DFT results

Y4C7 (P21/c) was studied in r2SCANh, where its calculated Eg (direct) equals 1.34 eV, its density equals 4.60 g/cm^3 and its energy above the lowest-energy combination of other phases equals -51 meV atom⁻¹.
Ag2CuCoO4 (P2/m) was studied in r2SCAN+U, where its bulk modulus K equals 169 GPa.
Nd5Tl2Te2 (Cmce) was studied in r2SCAN+rVV10, where its average volume per atom equals 31.0 Å^3/atom.
Ti3Zn2O (P4132) was studied in r2SCAN+rVV10, where its average volume per atom equals 13.0 Å^3/atom.
Rh3Te2 (Cmcm) was studied in DFT-r2SCAN, where its shear elastic modulus equals 56 GPa and its Young's modulus (Y) equals 151 GPa.
Within DFT-r2SCAN, ZrRhGe(210) (Pnma) (remark: on (210), with the saddle 0.43 eV below the gas) is found to have a DFT-r2SCAN reaction barrier for H2O dissociation starting from the free molecule and clean surface of 0.00 eV.
An interstitial magnesium atom (Mg_i) in BaAl4O7 (Pnma) was studied in the study of a defect (r2SCAN, against HSE06's band edges), where its defect formation energy for a midgap Fermi level, minimized over the allowed atomic chemical potentials equals -1.20 eV and its interstitial formation energy at mid-gap (elemental reference) equals -1.86 eV.
Within r2SCAN+rVV10, BiTeS (C2/m) is found to have a formation energy per atom of -0.28 eV per atom.
U3NbC4 (Pm-3m) was studied in optB86b-vdW, where its density equals 12.71 g/cm^3, its energy above the lowest-energy combination of other phases equals 51 meV atom⁻¹ and its DOS at EF equals 0.88 per eV per atom.
Within DFT-r2SCAN, MgRhBi2 (P-3m1) is found to have a density of 9.45 g/cm^3, an energy above the lowest-energy combination of other phases of 11 meV atom⁻¹, an atomisation energy per atom of 3.21 eV per atom and a DOS at EF of 0.39 per eV per atom.
In experiments on Ba2LaCu2TaO8 (P4/mmm), the volume is 13.55 Å³/atom (diffraction). Ba2LaCu2TaO8 (P4/mmm) was studied in DFT-r2SCAN, where its average volume per atom equals 13.6 Å^3/atom.
Within HSE06+D3, Cu2HgGeTe2Se2 (C2) is found to have a total magnetic moment per atom of 0.00 μ_B/atom.